orthorhombic tungsten molybdenum carbide (WMoC) [Pca2₁, orthorhombic], uniaxial strain ∥ [001]: -0.8% by DFT-r2SCAN → a-axis lattice constant 6.080 Å, lattice constant b 4.743 Å, unit-cell edge length c 5.172 Å, crystal density 12.99 g/cc, nearest-neighbor distance averaged over all atoms 2.096 Å, shortest C–neighbor distance in the first coordination shell 2.096 Å
tetragonal hafnium titanate (HfTiO₄) [P4̄2₁m, tetragonal], (001)-plane biaxial strain: -0.8% by MS2 → computed minimum direct band gap 2.773 eV
orthorhombic calcium magnesium zirconium oxide (CaMgZr₂O₆) [Pmn2₁, orthorhombic] by mBJ → conduction-band effective mass 1.34 m₀
CTe2 [P42/mnm] by HSE06+D3 → computed band-gap energy 1.66 eV
rhombohedral nickel lead fluoride (NiPbF₆) [R3̄, rhombohedral] by EV93 → largest on-site spin moment 1.699 μB
orthorhombic tantalum niobium nitride (TaNb₂N₃) [Immm, orthorhombic], pressure: 3 GPa by SevenNet-l3i5 (machine-learned potential) → atomic volume 10.9 Å^3/atom
trigonal RuCu₂ intermetallic [P3̄m1, trigonal] by DFT-PBEsol → density of states N(E) averaged over approximately EF ± 0.2 eV 0.852 states/eV per atom, mean Fermi speed 4.302 10⁵ m/s
monoclinic HgSSe₃Zn₃ [Cm, monoclinic], (001)-plane biaxial strain: +2.4% by DFT-PBEsol → atomic volume 23.5 Å^3/atom
triclinic C₂₆H₁₂F₆N₂S₄ [P1̄, triclinic] by rVV10 → atomic volume 11.0 Å^3/atom [lab value: volume = 11.30 Å³/atom (296 K, diffraction)]
tetragonal C₂HfSi [P4̄m2, tetragonal] by PET-MAD-S 1.6 (machine-learned potential) → bulk modulus K 170 GPa
tetragonal Fe₄Ni₃ intermetallic [I4/mmm, tetragonal], uniaxial strain ∥ [001]: -3.6% by SCAN+rVV10 → density of states N(E) averaged over approximately EF ± 0.2 eV 0.829 states/eV per atom, degree of spin polarisation around EF -67.56 %, largest on-site spin moment 2.847 μB
Ca5Se4Te [I4/m] by QSGW → computed band-gap energy 3.98 eV
tetragonal Sc₃Ni₂Zn intermetallic [P4/mmm, tetragonal] by r²SCAN-L → atomic volume 16.6 Å^3/atom
orthorhombic vanadium germanide (V₅Ge) [Cmmm, orthorhombic] by DFT-r2SCAN → density of states N(E) averaged over approximately EF ± 0.2 eV 0.825 states/eV per atom
monoclinic Ru₇Ga₃ intermetallic [C2/m, monoclinic] by rMS-RPBEl (remark: doubtful: it includes the strain energy of another functional's geometry) → E_f -0.02 eV atom⁻¹
tetragonal MnRu₂PtNi₄ intermetallic [P4/mmm, tetragonal] by vdW-DF2 → density of states N(E) averaged over approximately EF ± 0.2 eV 1.458 states/eV per atom, degree of spin polarisation around EF 14.45 %, largest on-site spin moment 2.632 μB
monoclinic Ge₁₀SSeTe₈ [C2/m, monoclinic] by PET-OMat-S (machine-learned potential) (remark: without LO-TO splitting) → ω_max(Γ) 193 cm-1
monoclinic VAu₄ intermetallic [C2/m, monoclinic], (001)-plane biaxial strain: -1.6% by DFT-HSE06 → magnetic moment 0.00 μB/atom [lab value: unstrained VAu4 (I4/m): saturation moment per atom = 0.2 μB (0 K, approximate value, ordered alloy)]
Hf5CrCo4 [P4/mmm] by PET-OMat-S (machine-learned potential) (remark: without LO-TO splitting) → ω_max(Γ) 227 cm-1
orthorhombic ruthenium vanadium molybdenum nitride (RuVMo₂N₂) [Amm2, orthorhombic] by DFT-HSE06 → atomic volume 11.4 Å^3/atom
cubic silver zinc oxide (Ag₂ZnO₄) [Fd3̄m, cubic] by DFT (LDA) (remark: doubtful: it includes the strain energy of another functional's geometry) → E_f -0.46 eV atom⁻¹
hexagonal tungsten niobium sulfide (WNb₂S₆) [P6̄m2, hexagonal] by r²SCAN+D3(BJ) → atomic volume 19.3 Å^3/atom
V3N [P-6m2], on the lattice of Mn3N by DFT-HSE06 → density of states N(E) averaged over approximately EF ± 0.2 eV 0.712 states/eV per atom, mean Fermi speed 3.270 10⁵ m/s
triclinic Ag₂BeGeSTe₃ [P1, triclinic] by DFT-PBEsol → conduction-band effective mass 0.26 m₀